[hybrid DFT (HSE06)] BeSiTe₃ (C2/m): theoretical bandgap energy = 1.46 eV
[r2SCAN+rVV10] FeVI (P3̄m1): theoretical bandgap energy = 0.00 eV
[hybrid DFT (HSE06)] Rb₂AgRhCl₆ (Fm3̄m): theoretical bandgap energy = 2.28 eV
[DFT (r2SCAN)] KLaCo2O6 (C2/c): theoretical bandgap energy = 1.31 eV
[DFT (r2SCAN)] MnFe₃Ir₃Pd (C2/m): theoretical bandgap energy = 0.00 eV
[HSEsol] K₂MgSiS₄ (C2): theoretical bandgap energy = 4.24 eV
[hybrid DFT (HSE06)] Cs₂I₃ (P3̄m1): theoretical bandgap energy = 2.80 eV
[hybrid DFT (HSE06)] CsCdBr3 (P63/mmc): theoretical bandgap energy = 4.12 eV [experiment: optical gap 4.1 eV (experimental value quoted from earlier work)]
[DFT (r2SCAN)] Ba(OH)Br (Pnma): theoretical bandgap energy = 5.06 eV
[r2SCAN+rVV10] LuAgCdTe3 (R3m): theoretical bandgap energy = 1.29 eV
[DFT-PBE] Eu5Au11In4 (I4): theoretical bandgap energy = 0.00 eV
[DFT-PBE] Li₂PdTe (P6₃/mmc): theoretical bandgap energy = 0.00 eV
[DFT-PBE] BaMgPt (P4/nmm): theoretical bandgap energy = 0.00 eV
[G0W0 with spin-orbit coupling] Cs₂NaLuCl₆ (P3̄m1): theoretical bandgap energy = 8.44 eV
[HSEsol] CsLiCaTe₂ (I4̄m2): theoretical bandgap energy = 3.13 eV
[r2SCAN+rVV10] Cs₂AgAsCl₆ (P4mm): theoretical bandgap energy = 0.57 eV
[hybrid DFT (HSE06)] Ba3SrTa2O9 (P-3m1): theoretical bandgap energy = 5.05 eV
[r2SCAN0] KH2PO4 (Cm): theoretical bandgap energy = 8.16 eV [experiment: KH2PO4 (I-42d): band gap 6.95 eV (298 K)]
[an optimally tuned hybrid with spin-orbit coupling] Hg₂SnSe₄ (I4̄): theoretical bandgap energy = 0.96 eV
[hybrid DFT (HSE06)] InAlN₂ (Pmc2₁): theoretical bandgap energy = 2.54 eV [experiment: Al0.5In0.5N (alloy, wurtzite, P63mc): optical gap 2.56 eV (film, sputtered on sapphire, degenerate n-type 10^20-10^21 cm-3, Burstein-Moss shifted)]
[DFT (r2SCAN)] BaTc4Sb12 (Im-3): theoretical bandgap energy = 0.00 eV
[hybrid DFT (HSE06)] ZnS₂O₇ (C2): theoretical bandgap energy = 6.81 eV
[hybrid DFT (HSE06)] WSe₂ (P6̄m2): theoretical bandgap energy = 1.89 eV [experiment: WSe2 (P-6m2): optical gap 1.74 eV (film, 1 layer, 0 K, photoluminescence of the neutral exciton)]
[HSEsol] Mg₃Ti₂O₇ (C2/m): theoretical bandgap energy = 4.46 eV
[DD-RSH-CAM] B3 MgS: theoretical bandgap energy = 5.61 eV
[DFT (r2SCAN)] NaBi(BO3)2 (Pa-3): theoretical bandgap energy = 2.51 eV
[HSEsol] Cs₃Sb₂I₆Cl₃ (C2/c): theoretical bandgap energy = 2.25 eV
[DFT-PBE] KBH₄ (P6₃mc): theoretical bandgap energy = 6.01 eV
[hybrid DFT (HSE06)] Mg₃Br₄Cl₂ (C2/m): theoretical bandgap energy = 5.96 eV
[DFT-PBE] Cs₃EuCl₆ (P2₁/c): theoretical bandgap energy = 0.08 eV
[hybrid DFT (HSE06)] Sr₃Ho₄O₉ (R3) (remark: 4f levels left out): theoretical bandgap energy = 5.17 eV
[DFT (r2SCAN)] ScNbGe (I4/mmm): theoretical bandgap energy = 0.00 eV